DFT results

Task: estimate the PET-OMAD-S+D3(BJ) (machine-learned potential) result for triclinic As4S3O (P1, #1) (-1.5% biaxial strain in the (001) plane).
Answer: volume per atom 19 Å^3/atom

Q: What does MACE-MPA-0 (machine-learned potential) give for cubic ZrPtGe (F-43m, #216) (at 3 GPa)?
A: The volume per atom is 19 Å^3/atom.
Experimentally, ZrPtGe (Pnma) at ambient pressure has a volume of 16.91 Å³/atom (295 K, diffraction).

Q: What does BEEF-vdW give for cubic inverse perovskite Ca3GeO?
A: The volume per atom is 22 Å^3/atom.
As measured, it has a volume of 21.14 Å³/atom (diffraction).

Task: estimate the HSE06 result for TaNb (Fd-3m).
Answer: volume per atom 18 Å^3/atom

Q: What does optB88-vdW give for cubic NaIn2GaF6 (Fm-3m, #225)?
A: The volume per atom is 15 Å^3/atom.

Q: What does PBEsol give for orthorhombic Si7C (Amm2, #38)?
A: The volume per atom is 17 Å^3/atom.

Task: estimate the vdW-DF3-opt2 result for tetragonal Ag2InGaSe4 (I-4, #82).
Answer: volume per atom 27 Å^3/atom

Q: What does PBEsol give for In3GaSb4 (R3m)?
A: The volume per atom is 33 Å^3/atom.

Task: estimate the PBEsol+D3(BJ) result for trigonal InAl2NAs2 (P3m1, #156).
Answer: volume per atom 20 Å^3/atom

Q: What does MACE-MPA-0 (machine-learned potential) give for thortveitite-type Sc2Ge2O7 (C2/m, #12)?
A: The volume per atom is 13 Å^3/atom.

Q: What does HSE06 give for tetragonal W2NbB2 (P4/mbm, #127)?
A: The volume per atom is 12 Å^3/atom.

Q: What does PBEsol give for orthorhombic ordered HgSe0.6Te0.4 (Imm2, #44)?
A: The volume per atom is 31 Å^3/atom.

Q: What does HSE12s+SOC give for tetragonal TiVGe (P4/nmm, #129)?
A: The volume per atom is 15 Å^3/atom.

Q: What does HSE06 give for trigonal ordered Ga0.25In0.75As (P-3m1, #164)?
A: The volume per atom is 22 Å^3/atom.

Q: What does PET-OMat-S (machine-learned potential) give for rhombohedral CaCdZn5Se7 (R3m, #160)?
A: The volume per atom is 26 Å^3/atom.

Q: What does LDA give for monoclinic TiSn2Se6 (C2/m, #12)?
A: The volume per atom is 24 Å^3/atom.

Q: What does r2SCAN give for trigonal PtAgCu (P3m1, #156)?
A: The volume per atom is 15 Å^3/atom.

Q: What does r2SCAN give for tetragonal AlB4N5 (I-4m2, #119) (at 7.5 GPa)?
A: The volume per atom is 7 Å^3/atom.

Task: estimate the optB86b-vdW result for orthorhombic MgHg2Te3 (Cmc21, #36).
Answer: volume per atom 35 Å^3/atom

Task: estimate the HSE06 result for monoclinic TiTa2NbC2 (Pm, #6).
Answer: volume per atom 14 Å^3/atom

Q: What does r2SCAN give for Al4SiC4 (P63mc)?
A: The volume per atom is 11 Å^3/atom.
In the lab, it shows a volume of 11.20 Å³/atom (298 K, diffraction).

Q: What does PET-OMAD-S (machine-learned potential) give for orthorhombic Sc3S (Cmcm, #63)?
A: The volume per atom is 19 Å^3/atom.

Task: estimate the LDA result for CuSe (Pmmn).
Answer: volume per atom 17 Å^3/atom
In the lab, CuSe (P63/mmc) shows a volume of 19.31 Å³/atom (diffraction).

Task: estimate the PBEsol result for hexagonal Pt2Si.
Answer: volume per atom 14 Å^3/atom
In the lab, Pt2Si (I4/mmm) shows a volume of 15.49 Å³/atom (diffraction).

Task: estimate the LDA result for tetragonal YScIn2N4 (P4/mmm, #123).
Answer: volume per atom 13 Å^3/atom

Task: estimate the rigid-ion Morse (force field) result for hexagonal BaAl2O4 (P6322, #182) (+0.75% uniaxial strain along [1-100]).
Answer: volume per atom 15 Å^3/atom
As measured, unstrained BaAl2O4 (P6322) has a volume of 14.82 Å³/atom (diffraction).

Task: estimate the r2SCAN result for Sr2MnPbTe4 (P2/m).
Answer: volume per atom 34 Å^3/atom

Q: What does HSE06+D3(BJ) give for monoclinic TiSnS2Se2 (Pm, #6) (at 6 GPa)?
A: The volume per atom is 19 Å^3/atom.

Task: estimate the PBEsol result for tetragonal GaAl2Sb3 (I-4m2, #119) (at 0.5 GPa).
Answer: volume per atom 29 Å^3/atom

Q: What does r2SCAN give for tetragonal YPt3P (P4mm, #99)?
A: The volume per atom is 17 Å^3/atom.

Task: estimate the r2SCAN result for tetragonal CaGa3Al (I4mm, #107) (at 2 GPa).
Answer: volume per atom 20 Å^3/atom

Task: estimate the r2SCAN result for tetragonal Ti3Ir2Pt (P4/mmm, #123) (-1.2% biaxial strain in the (001) plane).
Answer: volume per atom 15 Å^3/atom